Simulation summary

Compound; Symmetry; Case; Method; Remark; Theoretical smallest direct gap [eV]; expt.
ZnGeAs2; R3m; (11-20) surface, 8.0 Å film; PBE+D3(BJ); -; 0.494; bulk ZnGeAs2 (chalcopyrite, I-42d): band gap 1.15 eV (at Γ)
LaCuO2; -; thin (11-20)-oriented layer, about 8 Å thick; HSEsol; -; 3.622; -
α-stannous sulfide; Pnma; ultrathin sheet, 3 layers; HSE06@PBE; -; 1.852; bulk SnS (alpha-SnS, orthorhombic Pnma): smallest direct gap 1.39 eV (single crystal, 27 K, spectroscopic ellipsometry)
ordered Sc0.6Al0.4N; C2/m; -; DFT-PBE; -; 1.422; -
titanium orthosilicate (TiSiO4); Cmmm; (100) slab, 12.6 Å film; r2SCAN+rVV10; -; 1.764; -
hafnium(IV) oxide (HfO2); -; thin (100)-oriented layer, about 10 Å thick, with S for the outermost O; HSE06@PBE; -; 2.627; -
Cd3SSeTe; Imm2; -; DFT-r2SCAN; -; 0.883; -
bismuth monophosphide (BiP); R3m; (11-20) slab, 12.2 Å film; DFT-HSE06; doubtful; 0.914; -